Computed values

MACE-MPA-0 (machine-learned potential) run on Cu2 Ti1 W1 (space group #123) finished: bulk modulus K = 151 GPa
r²SCAN run on ordered Ge₀.₇₅Si₀.₂₅O₂ (space group #5) finished: a-axis length = 7.046 Å, b-axis length = 7.041 Å, lattice parameter c = 7.024 Å, density ρ = 3.564 g/cm^3, average nearest-neighbour interatomic distance = 1.694 Å, cell angle beta (conventional cell) = 90.01 degrees
revPBE+D3(BJ) run on AlBN2 (space group P-3m1), at 4.5 GPa finished: directionally averaged hole effective mass (harmonic mean) = 2.255 m0
WC run on Mg2 O3 Zn1 (space group #164) finished: calculated direct band gap = 3.167 eV
r²SCAN run on Al3 B3 N8 Sc2 (space group #6), at 4 GPa finished: d_max from Sc to its first coordination shell = 2.271 Å, relative volume change = -1.838 %
LDA run on Ga1 Ge1 O6 Si1 (space group #3), -1.5% biaxial strain in the (010) plane finished: d_max from Si to its first coordination shell = 1.611 Å, relative change in the (010) interplanar spacing = 2.136 %
GGA-PBEsol run on Ga2 In1 O6 Y1 (space group #146) finished: lowest zone-center optical phonon frequency (negative if imaginary) = 131.9 cm-1, ⟨ε∞⟩ = 4.569, long-wavelength refractive index n∞ averaged over polarisation directions = 2.138, signed birefringence (nε − nω) = -0.074
PW91 run on Te2 W1, sheet, -1.5% biaxial strain in its plane finished: density of states N(E) averaged over approximately EF ± 0.2 eV = 0.184 states/eV per atom
r²SCAN run on Hf1 O6 Sr2 Zr1 (space group #225) (remark: doubtful) finished: directionally averaged hole effective mass (harmonic mean) = 1.301 m0
LDA run on ordered InP₀.₅As₀.₅ (space group #115), -1% biaxial strain in the (100) plane finished: average volume per atom = 25.8 A^3/atom
MACE-MPA-0 (machine-learned potential) run on tetragonal perovskite KCrF₃ (remark: doubtful: it relaxed to a cell whose proportions differ from the given one's by over 8%) finished: average volume per atom = 15.1 A^3/atom; vs expt.: volume 14.69 Å³/atom (diffraction)
GGA-PBEsol run on Al1 As1 Mg10 (space group #38) finished: a-axis length = 10.18 Å, b-axis length = 3.185 Å, lattice parameter c = 15.70 Å, density ρ = 2.251 g/cm^3, average nearest-neighbour interatomic distance = 2.996 Å, d_min(Mg–first shell) = 2.899 Å
MACE-MPA-0 (machine-learned potential) run on Al5 Hg1 (space group #10) finished: average volume per atom = 17.8 A^3/atom
PBE+D3(BJ) run on Al4 S1 Se2 Te1, sheet (remark: doubtful) finished: electron affinity (EA) = 4.08 eV
SCAN run on Li1 Mn1 O4 P1 (space group #62) (remark: not the ground state) finished: largest atomic spin magnetic moment = 4.570 μB; vs expt.: ordered moment 5.2 μB (olivine, for Mn, neutron diffraction)
r²SCAN run on F10 Mg1 V2 Zn1 (space group #5) finished: formation energy from the elements = -3.23 eV atom⁻¹